{"formula": "double perovskite LiBa2OsO6", "xc": "r2SCAN meta-GGA", "highest magnetic moment on any atom [μ_B]": 0.45, "spontaneous magnetization [T]": 0.09, "Fermi-level spin polarization magnitude [%]": 96, "energy of the lowest non-ferromagnetic order relative to the ferromagnetic state [meV per magnetic atom]": 8}
{"formula": "intermetallic SmRh2Sn", "sg": "Fm-3m, #225", "xc": "GGA-PBE", "ΔEf [eV/atom]": -0.67}
{"formula": "Tl3Ge2F11", "sg": "Immm, #71", "xc": "r2SCAN meta-GGA", "ΔEf [eV/atom]": -2.46}
{"formula": "silver copper oxide (AgCuO)", "sg": "I4/mmm, #139", "case": "NSP calculation", "xc": "HSE06 hybrid DFT", "volume per atom [A^3/atom]": 16.4}
{"formula": "Ba2Sb2Se5", "sg": "P-3m1", "xc": "HSE06 hybrid DFT", "calculated energy gap [eV]": 0.76}
{"formula": "sodium barium iron sulfide (NaBa2FeS4)", "sg": "P-1, #2", "xc": "r2SCAN meta-GGA", "ΔEf [eV/atom]": -1.68}
{"formula": "zirconium ruthenium iodide (Zr2RuI2)", "sg": "R-3m, #166", "xc": "r2SCAN+rVV10", "magnetization M [Bohr magnetons per atom]": 0.00}
{"formula": "La3Sn7", "sg": "Cmmm", "observed": "volume = 28.15 Å³/atom (293 K, diffraction)", "xc": "GGA-PBE", "volume per atom [A^3/atom]": 28.8}
{"formula": "yttrium aluminum carbide (Y3Al5C6)", "sg": "P3m1, #156", "xc": "r2SCAN+D3", "magnetization M [Bohr magnetons per atom]": 0.00}
{"formula": "GeP2", "sg": "Pbam", "case": "start: r²SCAN", "xc": "G0W0 from r2SCAN", "lowest direct Eg^QP (G0W0 from r2SCAN) [eV]": 2.03, "difference between the direct and fundamental band gaps (G0W0 from r2SCAN) [eV]": 0.00}
{"formula": "barium lead titanium oxide (BaPbTi2O6)", "sg": "P4mm, #99", "xc": "r2SCAN meta-GGA", "theoretical density [g/cm^3]": 6.85, "decomposition energy (negative if stable) [meV atom⁻¹]": 6, "cohesive energy (E_coh) [eV/atom]": 6.10}
{"formula": "potassium calcium arsenide (KCaAs)", "sg": "P63/mmc, #194", "xc": "r2SCAN+rVV10", "calculated energy gap [eV]": 1.23}
{"formula": "BeAl2O4", "sg": "P-3m1", "observed": "BeAl2O4 (Pnma): band gap = 9.0 eV (approximate value)", "xc": "HSE06 hybrid DFT", "calculated lowest direct bandgap [eV]": 8.36}
{"formula": "RbBe2CN3", "sg": "Cmcm, #63", "xc": "r2SCAN+rVV10", "volume per atom [A^3/atom]": 14.2}
{"formula": "BaCo2In9", "sg": "P6/mmm", "xc": "r2SCAN meta-GGA", "volume per atom [A^3/atom]": 23.5}
{"formula": "Th2NiTe", "sg": "Pnma", "xc": "GGA-PBE", "volume per atom [A^3/atom]": 25.8}